First-principles data

O3-NaCoO2 [#166]
functional: GW (G0W0 from PBE)
computed direct gap Eg,dir: 1.801 eV

PtCoNi2B2 [Fmm2]
functional: DFT-r2SCAN
DOS near EF (about ±0.2 eV): 0.553 states/eV per atom
degree of spin polarisation around EF: -10.56 %
highest spin magnetic moment among all atomic sites: 1.390 Bohr magnetons

BP [P63/mmc]
functional: GFN1-xTB (tight binding)
average volume per atom: 16 Å³/atom
experiment: BP (F-43m): volume 11.68 Å³/atom (diffraction)

Ti5HfCN5 [P3m1]
functional: PET-OMAD-S (machine-learned potential)
average volume per atom: 10 Å³/atom

rhombohedral Li2TaSbO6 [#146]
functional: DFT-PBE
average volume per atom: 12 Å³/atom

trigonal Cu2MnN2 [#164]
functional: DFT-HSE06
total magnetic moment per atom: 0.6 μB per atom

collapsed tetragonal CaFe2As2 [#139]
functional: DFT-PBEsol
DOS near EF (about ±0.2 eV): 0.481 states/eV per atom

BiGaSeTe2, atomically thin sheet, on the lattice of BiSbSeTe2
functional: DFT-r2SCAN
ionization potential: 5.7 eV

cubic K2AgLuCl6 [#225]
functional: DFT-HSE06
computed direct gap Eg,dir: 5.528 eV

Ge2PBr, atomically thin sheet, +1% biaxial strain in its plane
functional: DFT (LDA)
ΔE vs. the undeformed cell: 1.250 meV/atom
average in-plane stress (tensile positive): 0.964 N/m

orthorhombic ordered MnS0.5Se0.5 [#21]
functional: DFT-PBEsol
electron band mass: 1.14 m_e

tetragonal HfTaO4 [#88]
functional: TPSS
remark: doubtful: it includes the strain energy of another functional's geometry
energy relative to the R-3m phase: 2.07 meV/atom

monoclinic ordered Si0.5Sn0.5 [#8]
functional: DFT-r2SCAN
ρ: 4.513 g/cc
avg. NN distance rNN: 2.534 Å
a-axis length: 22.07 Å
b-axis length: 4.229 Å
unit-cell parameter c: 6.010 Å
conventional-cell β: 105.6 degrees

YGaN2 [P3m1]
functional: PET-MAD-S 1.6 (machine-learned potential)
K0: 129 GPa

Al3PAs2 [P3m1]
functional: DFT-PBE
C13: 35.87 GPa
C33: 144.8 GPa
C44: 37.20 GPa
Poisson's ratio (Voigt–Reuss–Hill average): 0.256
Vickers hardness (empirical model): 6.360 GPa
polycrystalline P-wave velocity: 6.327 km s⁻¹

ThRh2 [Fd-3m]
functional: DFT-r2SCAN
average volume per atom: 18 Å³/atom
experiment: ThRh2 (P63/mmc): volume 18.09 Å³/atom (diffraction)